crystal, space group, system, theory, computed E_gap [eV], lab value
MgZnCd2Te3Se, Cm, -, r²SCAN, 1.24, -
chalcostibite copper antimony disulfide, -, -, GGA-PBEsol, 0.61, band gap 1.5 eV
In2Ga4AlP7, Imm2, -, optB88-vdW, 1.26, -
Ga2AlP2Bi, I-4m2, -, r2SCAN0, 1.39, -
CeZrPd2Sb2, C2/m, +3% uniaxial strain along [11-20], HSE, 0.00, -
hexagonal Sb2Te, P-3m1, ε_biax = +1.5% in the (10-10) plane, vdW-DF-cx, 0.00, -
BeZn4SSe4, R3m, -, GW (G0W0@PBE), 2.79, -
MgPbZnSe3, P3m1, -, PBEsol+D3(BJ), 0.93, -
Ca2LaTaO6, R-3, ε_biax = -1.6% in the (0001) plane, r2SCAN+rVV10, 4.50, -
MgZnO2, P4/nmm, at 4.5 GPa, HSE, 3.87, "Mg0.5Zn0.5O (alloy): band gap 4.5 eV (film, metastable solid solution)"
Zn4SnSiO8, I-4, -, HSE, 3.62, -
Fr2CuAgTiS4, C222, "uniaxially strained by +2% along [010], zero transverse strain", r²SCAN, 1.76, -
RbScTe2, P63/mmc, ε_biax = -0.8% in the (0001) plane, GGA-PBEsol, 0.67, -
monoclinic hafnium oxide, P21/c, -, HSE, 5.70, band gap 5.8 eV (monoclinic)
ZrTi2Pd, P4/mmm, -, r2SCAN+rVV10, 0.00, -
Al2Se5, I4/m, -1% axial strain in the [100] direction, GW (G0W0@HSE06), 2.77, -
TiRuSi, P-62m, -, HSE, 0.00, -
Sc2LaSi6, P6/mmm, -, AM05+SOC, 0.00, -
low-pressure magnesium boron nitride, -, -, RS-DDH, 3.24, -
Ga3AlPSb3, Cm, ε_biax = +1% in the (010) plane, r²SCAN, 0.30, -
ilmenite cadmium metastannate, -, -, HSE, 2.79, band gap 3.07 eV (ilmenite)
CrB-type YGe, Cmcm, strained +2.4% in shear between [010] and [100], HSE, 0.00, "unstrained YGe (Cmcm): band gap 0 eV (metallic, no gap)"
AlBNP, P3m1, -, HSE, 2.15, -
hexagonal cadmium selenide, -, ε_biax = -1% in the (10-10) plane, HSE, 1.54, "unstrained CdSe (α, P63mc): band gap 1.74 eV (298 K)"
BiSb3STe5, Pm, +1.2% axial strain in the [001] direction, vdW-DF-cx, 0.21, -
Y3ScO6, R-3, -, DD-RSH-CAM, 7.66, -
HfZrAg, P4/nmm, -, HSE03, 0.00, -
α-PbO2-type tin dioxide, Pbcn, -, HSE, 3.14, "SnO2 (Pbcn): band gap 3.74 eV (film, optical transmission)"
SrPdO3, P63mc, -, HSE, 3.44, -
NbSn3S8, P-3m1, pressurized to 1 GPa, HISS, 0.00, -
Ca2Pd2CoNiP4, C222, -, HSE, 0.00, -
RaCd2As2, P-3m1, -, r²SCAN, 0.47, -